Computed values

Calculations on tetragonal PtCu4 [I4/m] with BEEF-vdW yield an atomic volume of 13 Å3/atom.
Calculations on AlInTeS5 [P1] (on the lattice of InGaTeS5) with GGA-PBEsol yield a mean NN distance of 2.299 Å and an Al-site bond length averaged over the 4 nearest neighbours of 2.270 Å.
With GGA-PBEsol, we obtain for orthorhombic CaS2 (calcium disulfide) [Immm] a lowest optical phonon frequency at Γ (imaginary shown as negative) of 120.5 cm^-1.
With r²SCAN+D3(BJ), we obtain for alpha-magnesium chloride [R-3m] an atomic volume of 22 Å3/atom. Experimentally, it has a volume of 21.88 Å³/atom (diffraction).
Calculations on orthorhombic Rb4HI2Cl [Cmmm] with GGA-PBEsol yield a theoretical E_g of 3.1 eV.
Calculations on trigonal La2Ag2SiGa [P3m1] with GGA-PBEsol yield a lowest optical phonon frequency at Γ (imaginary shown as negative) of 62.51 cm^-1.
Calculations on tetragonal AlBN2 [P-4m2] with GGA-PBEsol yield a theoretical E_g of 2.9 eV.
With SevenNet-0 (machine-learned potential), we obtain for trigonal MgHfN2 [P3m1] a lowest optical phonon frequency at Γ (imaginary shown as negative) of 124.8 cm^-1.
Calculations on rhombohedral In2NP [R3m] with PET-OMat-S (machine-learned potential) yield a lowest optical phonon frequency at Γ (imaginary shown as negative) of 40.14 cm^-1.
With AM05, we obtain for Ti3Nb2AlRu6 [C2/m] (remark: doubtful: it includes the strain energy of another functional's geometry) an alloy formation enthalpy from the P4/mmm parent compounds TiNbRu2 and TiAlRu2 of -60.37 meV atom⁻¹.
Calculations on orthorhombic BaSrMn2Sn2Sb2 [Amm2] with GGA-PBEsol yield a ΔE_f of -0.4 eV atom⁻¹.
Calculations on orthorhombic TaNi2B4 [Immm] with GGA-PBEsol yield a Debye temperature from elastic constants of 631.2 K.